Crystal & Space group & System & Theory & Remark & V/N [A^3/atom] & measured \\
\hline
Ti2VSi2 & P4/mbm, #127 & [110] axis strained uniaxially by +1% & hybrid DFT (HSE06) & - & 14.3 & - \\
V3PtGeSi3 & P4mm, #99 & - & hybrid DFT (HSE06) & - & 13.3 & - \\
Sr6SnS8 & Fm-3m & - & PET-MAD-S 1.6 (machine-learned potential) & - & 28.5 & - \\
α-Li3BN2 & - & at p = 10 GPa & DFT (PBEsol) & - & 8.2 & Li3BN2 (P42/mnm) at ambient pressure: volume = 9.45 Å³/atom (diffraction) \\
CaCuO2 & P4/mmm, #123 & [100] axis strained uniaxially by +1% & hybrid DFT (HSE06) & - & 11.8 & - \\
GaAlN2 & P3m1, #156 & at p = 6 GPa & DFT (PBEsol) & - & 10.6 & - \\
PdAuZn & I4mm, #107 & ε_biax = +2.25% in the (001) plane & DFT (LDA) & - & 14.6 & - \\
HfGeTe & P4/nmm, #129 & - & DFT (PBEsol) & - & 20.7 & volume = 21.22 Å³/atom (diffraction) \\
SrAgLiGe2 & I-4m2, #119 & - & DFT (PBEsol) & - & 20.5 & - \\
VMoTaO6 & P42nm & - & DFT (r2SCAN) & not the ground state & 11.1 & - \\
Co2RuSi2 & I4/mmm, #139 & ε_biax = -1% in the (001) plane & DFT (PBEsol) & - & 11.9 & - \\
BaSr2O3 & Cmcm, #63 & - & MACE-MPA-0 (machine-learned potential) & - & 19.0 & - \\